amorphous In-Zn-O with In:Zn = 1:1, O atom (bonded to 1 In and 3 Zn; 3.17 Å from the defect) at an O vacancy (charge 0; the missing O was bonded to 2 In and 2 Zn; nearest metals Zn at 1.6 Å, In at 2.0 Å, Zn at 2.1 Å, In at 2.3 Å and Zn at 3.4 Å) / r2SCAN (remark: not checked against measurements; a learned potential made the glass; it may ionize in a larger cell; with the core hole its sign may differ) / initial-state O 1s core-level shift (CLS) from the mean O binding energy in the defect-free film 0.08 eV / initial-state O 1s core-level shift (CLS) from the same atom's binding energy in the pristine structure 0.04 eV
an adatom of H on free-standing monolayer SnS (puckered) / r2SCAN+rVV10 + SOC (remark: such values missed their lab check) / ε(+/-) − E_v 0.98 eV / E_c − ε(+/-) 0.80 eV / vacuum-referenced (+1/-1) charge transition level -3.98 eV
Mo2N [I41/amd], Ru on Mo's site / r2SCAN / Bader charge on Ru 0.12 e / Ru site moment, m(Ru) 0.0 μ_B / Ω_rel -0.3 Å^3 / nearest Ru–N separation 2.08 angstrom
Ni(dmap)2 adsorbed on Ni/Si-terminated NiSi(111) precovered with 2.6 Si per nm², 1.54 nm² cell, dmap: 1-dimethylamino-2-propoxide / optB88-vdW//rev-vdW-DF2 (remark: the same calculation in rev-vdW-DF2 missed its lab check on clean surfaces; an adsorbed state may be short-lived; it binds differently on the clean surface) / ΔE_ads relative to the clean surface (positive = weaker adsorption) 0.75 eV
random zinc-blende Al0.25In0.75As alloy / r2SCAN / mean Bader charge of In 0.85 e / mean Bader charge of Al 2.08 e / mean Bader charge of As -1.16 e
AlN(0001), with NH2 on three in four of the top Al atoms and NH3 on the rest, carrying the product of N-H* + RuO4 → N-RuO3(OH)*, reaction RuO3(OH)* + H2 → (RuO3(OH)·H2)* (with its H-H bond parted), surface cell area 1.00 nm², p = 10 Pa / transition-state theory on HSE06-D3(BJ)//r2SCAN+rVV10 (remark: not checked against measurements; a higher saddle may lie on the way; the polar slab has an unscreened field; the reference surface relaxed to a lower form; the surface rearranged as it relaxed) / log10 γ (γ = reaction probability per collision) at 250 °C -6.3
a shorted capacitor of tetragonal (P4mm) BaTiO3 (001) between Pt(001) electrodes, 21 cation planes thick, ending in TiO2, fcc Pt strained to fit the film, abrupt single-domain model / HSE06 band edges on the r2SCAN+rVV10 line-up (remark: this method missed its lab check; carriers spilled into the film in r2SCAN+rVV10, so barriers and fields reflect a pinned band edge, not the interface) / φ_Bn at the interface where P points from the electrode into the film 0.74 eV / electron Schottky barrier height with polarization pointing toward the interface 0.13 eV / depth of the valence-band maximum below the electrode Fermi level (P away from the interface) 2.58 eV / p-type Schottky barrier with polarisation pointing towards the interface 3.19 eV
gaseous Zr(tBu)Cl3, name: (tert-butyl)trichlorozirconium / binary-encounter-Bethe (BEB) theory on Hartree-Fock orbitals with an ωB97M-V threshold (remark: not checked against measurements; Hartree-Fock's electronic state may differ from DFT's) / maximum total electron-impact ionization cross section 23.0 Å² / electron energy at which the ionization cross section peaks 74 eV
surface reaction CH3CH2CH2CH3_ads → CH3CH2CH2CH2_ads + H_ads on Al3Sc(111), Al/Sc termination / r2SCAN+rVV10//rev-vdW-DF2 (remark: the same calculation in rev-vdW-DF2 missed its lab check) / energy barrier for the surface reaction from the adsorbed initial state 1.32 eV / E_TS − E(gas-phase reactant) 0.90 eV
gaseous ZnF(NH2), name: amidofluorozinc / ωB97X-D3(BJ) / stockholder (Hirshfeld) charge on Zn 0.62 e / stockholder (Hirshfeld) charge on F -0.38 e / stockholder (Hirshfeld) charge on the amido ligand -0.23 e
H-capped 4H-SiC(000-1), reaction SiH4(g) + H* → SiH3* + H2(g) (exchange with a surface group; the molecule's Si atom gives one of its own H atoms to the leaving group, and takes the surface's) at a surface C atom, periodic cell with a 0.98 nm² cross section / HSE06-D3(BJ)//r2SCAN+rVV10 with a ωB97M-V cluster correction (remark: not checked against measurements; a higher saddle may lie on the way; an unconfirmed saddle) / ΔE‡ relative to the adsorbed reactants 3.06 eV / transition state energy E_TS referenced to the non-interacting reactants 2.84 eV / ΔE‡_rev (adsorbed products → TS) 3.18 eV / overall kinetic barrier (largest E_later − E_earlier over all pairs of states, counting desorption) 3.06 eV
CaPd5 [#191] / r2SCAN / unit-cell edge length a 5.2953 angstrom / c-axis length 4.4236 angstrom [experiment: a = 5.147, c = 4.224 Å (diffraction)]